skippenite (Bi2TeSe2)
functional: r2SCAN+rVV10
mean atomic volume: 31 Å^3/atom
measured: volume = 29.43 Å³/atom (diffraction)

Ni3In (Pm-3m)
functional: PBEsol
mean atomic volume: 12 Å^3/atom

V4W3Al (Im-3m)
functional: r2SCAN
mean atomic volume: 14 Å^3/atom

Sm3GaO6 (Cmc21)
functional: r2SCAN
mean atomic volume: 14 Å^3/atom
measured: volume = 14.28 Å³/atom (diffraction)

Ca2CuZn2As3 (P63/mmc)
functional: r2SCAN
mean atomic volume: 20 Å^3/atom

MoSi (P4/nmm)
functional: r2SCAN
mean atomic volume: 14 Å^3/atom

cesium arsenic bromide (Cs3As2Br9) (P-3m1)
functional: r2SCAN+rVV10
mean atomic volume: 34 Å^3/atom

MgHf4N5 (I4/m)
functional: r2SCAN
mean atomic volume: 11 Å^3/atom